Simulation summary

We ran HSE06+D3(BJ) on a two-dimensional (2D) nanosheet of Ga$_2$TeSe (C2/m, monoclinic) (3 ML) and found that its calculated smallest direct gap is 1.584 eV and its m$_h$* (harmonic average over directions) is 2.849 m₀. Measurements on GaTe0.5Se0.5 (alloy, monoclinic, C2/m) find a band gap of 1.8 eV (nanostructure, photoluminescence).
When HfTeSe$_4$ (C2/m, monoclinic) is calculated with rVV10, the calculated smallest direct gap is 0.500 eV.
When a two-dimensional (2D) nanosheet of HfZrS$_4$ (C2/m, monoclinic) (1-layer slab) is calculated with HSE06+D3, the calculated smallest direct gap is 2.026 eV.
When the (001) surface of RbTlAu2I4 (I222) (8.7 Å film) is calculated with hybrid DFT (HSE06), the calculated smallest direct gap is 3.877 eV.